Calculated properties

## TiVO₄ (I4̄m2)
PBE results
density of states within about 0.2 eV of the Fermi energy: 0.549 states/eV per atom
spin polarization near the Fermi level: 95.43 %
maximum local spin moment: 0.977 μ_B

## Li2PtPdZn4 (R-3m), -2% uniaxial strain along [11-20]
LDA results
density of states within about 0.2 eV of the Fermi energy: 0.297 states/eV per atom
total energy per atom referenced to zero strain: 0.755 meV atom⁻¹
uniaxial stress (+ tensile, − compressive): -0.714 GPa

## Ag2CO3 (C2/m), on the lattice of Na2CO3
PBEsol results
remark: doubtful
orientationally averaged electronic relative permittivity εr,∞: 4.753
directionally averaged long-wavelength refractive index: 2.180

## zincblende gallium(III) arsenide (F4̄3m)
PBE+D3(BJ) results
volume per atom: 23.2 Å3/atom
experiment: volume 22.59 Å³/atom (diffraction)

## TaNbAl₆ (C2)
MACE-MPA-0 (machine-learned potential) results
B0: 161 GPa

## SrReO₃ (P6₃mc)
PBEsol results
density of states within about 0.2 eV of the Fermi energy: 0.435 states/eV per atom

## tungsten triselenide (P4/ncc), -1.5% biaxial strain in (001), no Poisson relaxation
r2SCAN+rVV10 results
computed smallest direct gap: 0.491 eV

## 27R-silicon carbide, uniaxial ε_[11̄00] = +2%, ε⊥ = 0
GFN1-xTB (tight binding) results
hole effective mass (harmonic mean over directions): 0.863 m₀
experiment: SiC (6H, P63mc): hole mass 1 m_e (p-type, Hall measurements)

## CdScS₂Cl (P2/m)
MS2 results
remark: doubtful: it includes the strain energy of another functional's geometry
E_form: -1.23 eV/atom

## GeSiO4 (P21/c)
PBEsol results
volume per atom: 8.7 Å3/atom

## GaBP₂ (P4̄m2), lattice fixed to that of InBP₂
PBE results
computed energy gap: 0.22 eV

## WZrSe4 (P3m1)
vdW-DF-cx results
density of states within about 0.2 eV of the Fermi energy: 0.343 states/eV per atom